Computed values

crystal; symmetry; case; experiment; method; remark; result
(110) full-Heusler GeMnRh2 surface; -; thickness t = 8.5 Å; -; r²SCAN; -; total magnetic moment per atom 1.16 μ_B/atom
(11-20) CGeSiSn surface; R3m, no. 160; thickness t = 5.7 Å; -; GGA-PBEsol; -; N(E) within ~0.2 eV of E_F 0.480 states/eV per atom
O8ScTa2Y; P2, no. 3; neutral antisite Y on the Ta sublattice (Y_Ta) (site 2 of 2), 24-atom simulation cell; -; r²SCAN; -; "calculated max. energy gap near E_F 4.236 eV; calculated energy of the lowest unoccupied state relative to the highest occupied state 0.000 eV"
MoNiP; P-62m, no. 189; P-site As (As_P) (3-fold site), doped with 11.1% arsenic; -; GGA-PBEsol; -; "a-axis length 5.815 Å; c-axis length 3.722 Å; average distance from the impurity site to the 3 nearest atoms 2.281 Å; atomic volume change ΔΩ/Ω_0 1.106 %"
(110) FeNbSb surface; F-43m, no. 216; thickness t = 16.8 Å; -; PBEsol+U; doubtful; work function φ 4.20 eV
1T-NbS2; P-3m1, no. 164; 2D sheet, 5-layer stack; -; r²SCAN; -; work function φ 5.49 eV
Fe3Ni2Au3; P2/m; -; -; LDA (VWN); -; "N(E) within ~0.4 eV of E_F 0.945 states/eV per atom; spin polarization near the Fermi level -53.20 %; maximum local spin moment 2.647 Bohr magnetons"
BaCuP; P63/mmc; (11-20) surface, 4.2 Å film; -; GGA-PBE; -; "mean nearest-neighbour distance 2.513 Å; vertical distance between the film's topmost and bottommost nuclei 2.421 Å; smallest interatomic separation 2.197 Å"
(100) Hf3N6Nb2Ti surface; C2/m, no. 12; thickness t = 6.7 Å; -; r²SCAN; doubtful: it includes the strain energy of another functional's geometry; γ_surf 1.61 J/m2
15R-SZn; R3m, no. 160; -; volume 19.85 Å³/atom (15-layer polytype, diffraction); GGA-PBEsol; -; atomic volume 19.2 Å^3/atom
MoS6W2; Cm, no. 8; -; -; PBE+D3(BJ); -; "a-axis length 16.40 Å; unit-cell edge length b 3.156 Å; c-axis length 6.288 Å; density 6.994 g cm⁻³; mean nearest-neighbour distance 2.403 Å; conventional unit cell angle β 106.8 °"
Ge2SSe; P21/m, no. 11; -; Ge2SSe (alloy, Pnma): smallest direct gap 1.38 eV (polarised absorption and photoreflectance); GGA-PBE; -; calculated E_g (direct) 1.074 eV
AsFMo; R3m, no. 160; 2D sheet, 2-layer stack; -; GGA-PBE; -; calculated E_g (direct) 0.944 eV
vacancy-ordered double perovskite Cl6Cs2Hf; -; -; a = 10.299 Å (12 K, powder X-ray diffraction); GGA-PBE; -; a-axis length 10.72 Å
AgCo; -; (11-20) thin film, about 8 Å thick, with copper in place of the outermost silver; -; GGA-PBEsol; -; total magnetic moment per atom 0.83 μ_B/atom
WMoO6; Pm; Ta substituting for W, 1 in 4; -; HSE; -; "calculated energy of the lowest unoccupied state relative to the highest occupied state 1.857 eV; net spin magnetic moment per cell 1 Bohr magnetons; maximum local spin moment 0.671 Bohr magnetons"